crystal	space group	functional	formation energy [eV/atom]	experimental value
Na2Cd2F4BrCl	I4mm, #107	SevenNet-0 (machine-learned potential)	-2.03	-
Cd3Mg2STe4	R3m	PET-OMAD-S+D3(BJ) (machine-learned potential)	-0.53	-
ordered HgS0.75Se0.25	Cm, #8	r2SCAN meta-GGA	-0.23	-
wurtzite GaN	P63mc	vdW-DF3-opt2	-0.61	formation enthalpy -160 kJ/mol (298 K, thermochemical tables)
LaYO2H2	P-4m2	r2SCAN meta-GGA	-2.43	-
MoCo5	Cmmm, #65	MACE-MPA-0 (machine-learned potential)	0.05	-
Gd2In2Se5S	Cm, #8	r2SCAN+D3(BJ)	-1.39	-
Pb2AlTaO6	P4/mmm	DFT (PBEsol)	-2.31	-
TaVCN	P6_3mc, #186	HSE06 hybrid DFT	-0.87	-
ordered SnSe1.25S0.75	Cm, #8	rev-vdW-DF2	-0.41	-
Pt2Au	I4/mmm, #139	PET-OMat-S (machine-learned potential)	0.03	-
LiYS2	R3m, #160	DFT (PBEsol)	-1.84	-